Q: What does LDA give for tetragonal Au4AgSc5 (space group P4/mmm) (remark: doubtful: it includes the strain energy of another functional's geometry)?
A: The formation energy is -0.75 eV/atom.

Task: estimate the TASK result for GeIF3 (space group Cmc21) (at 3 GPa) (remark: doubtful).
Answer: hole mass (harmonic mean over directions) 2.027 m_e

Q: What does SevenNet-0 (machine-learned potential) give for orthorhombic Pt6MnIn5 (space group Immm) (remark: doubtful: it relaxed to a cell whose proportions differ from the given one's by over 8%)?
A: The bulk modulus is 151 GPa.

Q: What does PET-OMAD-S (machine-learned potential) give for tetragonal Rh2V5Ta (space group P-4m2) (-1% (001) biaxial strain)?
A: The volume is 13.6 Å³/atom.

Task: estimate the HISS result for orthorhombic NbZrCN (space group Pmma).
Answer: density of states within about 0.2 eV of the Fermi level 0.155 states/eV per atom

Q: What does WC give for rhombohedral ScGe3S6H3 (space group R3m)?
A: The theoretical smallest direct gap is 1.168 eV.

Task: estimate the PET-OMat-S (machine-learned potential) result for Na6FeS4 (space group P63mc).
Answer: formation energy -0.94 eV/atom

Q: What does vdW-DF3-opt2 give for hexagonal WTe2 (space group P6_3/mmc)?
A: The theoretical band gap is 0.00 eV.
Experiment gives WTe2 (1T' monolayer, Pmn21) a band gap of 0.06 eV (monolayer, film, doped, ARPES).

Q: What does MVS give for monoclinic TaHfTeSSe2 (space group Pm) (+1.2% (001) biaxial strain)?
A: The theoretical band gap is 0.00 eV.

Task: estimate the rVV10 result for monoclinic C10H24P2O4 (space group C2/m) (+2% [001] uniaxial strain).
Answer: lattice constant a 12.18 Å, lattice constant b 8.562 Å, lattice constant c 8.161 Å, density 1.201 g/cm³, mean distance to the nearest neighbour 1.213 Å and shortest distance from O to its first shell of neighbours 1.270 Å

Task: estimate the PBEsol result for tetragonal Cd5ScLu4 (space group P4/mmm).
Answer: formation energy -0.31 eV/atom

Q: What does MACE-MPA-0 (machine-learned potential) give for orthorhombic CrTi5 (space group Cmmm) (remark: without LO-TO splitting)?
A: The highest zone-center phonon is 240 cm-1.

Q: What does r2SCAN give for tetragonal GeSi5C6 (space group P-4m2)?
A: The formation energy is -0.24 eV/atom.

Q: What does PBEsol give for orthorhombic Co3Ir3WTa (space group Amm2) (pressure: 10 GPa)?
A: The volume is 12.7 Å³/atom.

Task: estimate the r²SCAN+D3(BJ) result for orthorhombic MoF6 (space group Pnma) (+0.75% [001] uniaxial strain) (remark: doubtful: the pseudopotential, basis or grid may have caused an error).
Answer: volume 13.5 Å³/atom
As measured, unstrained MoF6 (Pnma) has a volume of 14.21 Å³/atom (diffraction).

Task: estimate the TM result for CrAs2Se6 (space group R3) (remark: doubtful: it includes the strain energy of another functional's geometry).
Answer: formation energy -0.10 eV/atom

Task: estimate the r2SCAN result for rhombohedral AlCu5Co2 (space group R-3m) (-1.5% [0001] uniaxial strain).
Answer: density of states within about 0.2 eV of the Fermi level 0.458 states/eV per atom, spin polarisation near the Fermi level -37.65 % and largest spin moment on one atom 1.921 μB

Q: What does WC give for monoclinic Ni5S (space group C2/m)?
A: The density of states within about 0.2 eV of the Fermi level is 1.225 states/eV per atom.

Q: What does PET-OMAD-S (machine-learned potential) give for monoclinic Sc4AsSe4 (space group C2/m) (fixed Sc4AsTe4 cell)?
A: The shear modulus (Hill average) is 26.90 GPa, the Young's modulus (Hill average) is 61.28 GPa, the Poisson's ratio (Hill average) is 0.139, the longitudinal speed of sound in a polycrystal is 3.931 km/s, the transverse speed of sound in a polycrystal is 2.545 km/s and the elastic Debye temperature is 283.0 K.

Task: estimate the rev-vdW-DF2 result for CS2 (space group P42/mnm) (remark: doubtful).
Answer: electron effective mass 1.20 m_e

Q: What does PET-OMat-S (machine-learned potential) give for trigonal Al3GaSbAs3 (space group P3m1)?
A: The shear modulus (Hill average) is 33.20 GPa, the Young's modulus (Hill average) is 83.66 GPa, the elastic constant C11 is 103.2 GPa, the elastic constant C12 is 37.10 GPa, the elastic constant C13 is 29.66 GPa and the elastic constant C33 is 124.3 GPa.

Task: estimate the rVV10 result for tetragonal V5Se2 (space group I4/mmm).
Answer: bulk modulus 81 GPa

Task: estimate the r²SCAN+D3(BJ) result for C8H8O2Te2 (space group P-1).
Answer: volume 11.5 Å³/atom

Task: estimate the HSE06 result for orthorhombic Mn2LaSiN (space group Cmcm) (remark: doubtful: the k-points may have missed a band edge, or a crossing of bands).
Answer: theoretical smallest direct gap 0.172 eV

Q: What does HSE06+D3(BJ) give for monoclinic Ti2ZrHfS4Se4 (space group C2/m) (pressure: 3 GPa)?
A: The volume is 19.6 Å³/atom.

Task: estimate the PET-OMat-S (machine-learned potential) result for orthorhombic NaSbTe2 (space group Amm2) (P1 chemical order, 50% hetero-pairs).
Answer: volume 32.2 Å³/atom

Q: What does PBEsol+DMFT give for tetragonal Ru2V3 (space group P4/mmm)?
A: The largest lasting moment of a d shell in the paramagnet is 0.377 μB, the largest instantaneous moment of a d shell is 1.866 μB and the mass enhancement of the quasiparticles is 1.311.

Task: estimate the HSE06+D3 result for tetragonal CO2 (space group P4_2/mnm).
Answer: theoretical smallest direct gap 8.740 eV, shear modulus (Hill average) 2.70 GPa, Young's modulus (Hill average) 7.08 GPa, elastic constant C11 6.38 GPa, elastic constant C12 5.84 GPa and elastic constant C13 5.51 GPa
As measured, CO2 (solid, Pa-3) has a Young's modulus of 13.12 GPa (80 K).

Q: What does HSE06 give for trigonal Mo2HfSe2Te4 (space group P3m1)?
A: The theoretical band gap is 0.00 eV.

Task: estimate the optB86b-vdW result for PdIn (space group Pm-3m) (+3.6% biaxial strain in the (110) plane).
Answer: volume 18.1 Å³/atom

Task: estimate the HSE06 result for Fe6PtPdAg2 (space group P4mm).
Answer: density of states within about 0.2 eV of the Fermi level 0.393 states/eV per atom, spin polarisation near the Fermi level -44.63 % and largest spin moment on one atom 3.448 μB

Q: What does HSE06+D3(BJ) give for trigonal Mo3NbSe5Te3 (space group P3m1)?
A: The density of states within about 0.4 eV of the Fermi level is 0.089 states/eV per atom, the spin polarisation near the Fermi level is -32.68 % and the largest spin moment on one atom is 0.581 μB.